First-principles data

| Crystal | Space group | Method | Result | experiment |
|---|---|---|---|---|
| HfGeO4 | I4_1/a | r2SCAN | lattice parameter a 4.854 Å; lattice constant c 10.520 Å | a = 4.849 Å (scheelite, X-ray diffraction) |
| β-GeS2 | P21/c | vdW-DF-cx | lattice parameter a 6.713 Å; b lattice parameter 16.125 Å; lattice constant c 11.387 Å; crystallographic angle β 90.73 ° | a = 6.695, b = 16.037, c = 11.423 Å (monoclinic layered, single crystal, 300 K, single-crystal X-ray diffraction, on the paper's own axes) |
| Zr5Sn3 | P63/mcm | revPBE+D3 | lattice parameter a 8.411 Å; lattice constant c 5.691 Å | a = 8.461 Å (Mn5Si3 type) |
| Er2CdS4 | Fd-3m | r2SCAN | lattice parameter a 11.155 Å | a = 11.135 Å (spinel) |
| K2AgVS4 | Fddd | PBEsol | lattice parameter a 5.686 Å; b lattice parameter 12.841 Å; lattice constant c 22.064 Å | a = 5.807, b = 12.939, c = 22.296 Å (diffraction, on the paper's own axes) |
| monoclinic ZrO2 | P21/c | HSE06+D3 | lattice parameter a 5.095 Å; b lattice parameter 5.194 Å; lattice constant c 5.243 Å; crystallographic angle β 99.21 ° | a = 5.147, b = 5.204, c = 5.313 Å (X-ray powder diffraction, on the paper's own axes) |
| Cu | - | HSE06 | lattice parameter a 3.632 Å | a = 3.608 Å (fcc, polycrystal, electrodeposited, 99.8% pure) |
| Ta2NiS5 | Cmcm | HSEsol | lattice parameter a 3.392 Å; b lattice parameter 12.620 Å; lattice constant c 15.001 Å | a = 3.415, b = 12.146, c = 15.097 Å (orthorhombic, earlier experimental structure determination, on the paper's own axes) |
| CaTaO2N | Pmc2_1 | LDA | lattice parameter a 7.691 Å; b lattice parameter 5.474 Å; lattice constant c 5.597 Å | - |
| CsTmCdTe3 | Cmcm | PBE | lattice parameter a 4.514 Å; b lattice parameter 17.369 Å; lattice constant c 11.811 Å | a = 4.457, b = 16.824, c = 11.696 Å (293 K, diffraction, on the paper's own axes) |
| Pt | - | r2SCAN+rVV10 | lattice parameter a 3.925 Å | a = 3.923 Å (fcc, 298 K, X-ray diffraction) |
| orthorhombic ZnGeN2 | - | optB88-vdW | lattice parameter a 5.499 Å; b lattice parameter 6.478 Å; lattice constant c 5.243 Å | a = 5.467, b = 6.446, c = 5.191 Å (powder XRD, on the paper's own axes) |
| rock-salt ThC | Fm-3m | rev-vdW-DF2 | lattice parameter a 5.332 Å | a = 5.34 Å (fcc) |
| HoAu3 | Pmmn | OFR2 | lattice parameter a 4.971 Å; b lattice parameter 6.053 Å; lattice constant c 5.065 Å | a = 4.966, b = 6.06, c = 5.086 Å (diffraction, on the paper's own axes) |
| TiMn2 | P6_3/mmc | rev-vdW-DF2 | lattice parameter a 4.696 Å; lattice constant c 7.769 Å | a = 4.831, c = 7.939 Å (MgZn2 type, X-ray diffraction) |
| Pb2Nb2O3(SeO3)4 | C2/c | revPBE | lattice parameter a 27.175 Å; b lattice parameter 7.382 Å; lattice constant c 8.043 Å; crystallographic angle β 94.36 ° | - |